Computed values

Crystal	Symmetry	System	Theory	Remark	Cell volume per atom [A^3/atom]	measured
Al1 Co1 Cu1 Ni1	#47	-	DFT-HSE06	doubtful	12.0	-
Mg1 S3 Te2 Zn4	#160	-	DFT-PBEsol	-	23.3	-
TaRh	P4/nmm	-	DFT-PBEsol	-	15.8	-
Ag1 Ba1 Cu1 Si1	#160	-	MS-B86bl	-	23.4	-
Ta2 V3	#69	at p = 12 GPa	DFT-r2SCAN	-	14.4	-
Ag1 Au1 Rb2 Te2	#187	-	N12	-	34.2	-
Ta3Ni	Pm-3n	-	DFT-HSE06	-	16.3	-
O1 Ti6	#162	-	DFT-r2SCAN	-	15.3	volume = 15.43 Å³/atom (diffraction)
B6 Nb2 Zn1	#191	-	BEEF-vdW	-	9.2	-
silver trifluoride	#167	-	HSE12	doubtful	16.6	-
chalcopyrite silver indium telluride	-	ε_[110] = +2.25%, uniaxial	MS-PBEl	-	34.3	unstrained AgInTe2 (I-42d): volume = 33.02 Å³/atom (diffraction)
Al3 Ga1 N4	#12	at p = 12 GPa	DFT-PBEsol	-	8.2	-
Na2PbI4	Cmmm	-	r²SCAN+D3(BJ)	-	37.6	-
Mg2 Nb2 O7	#12	-	r²SCAN+rVV10	-	13.4	-
α-tungsten trioxide	#130	-	AM05	-	13.4	volume = 13.74 Å³/atom (diffraction)
Nb3Fe	Fm-3m	-	MACE-MPA-0 (machine-learned potential)	-	16.2	-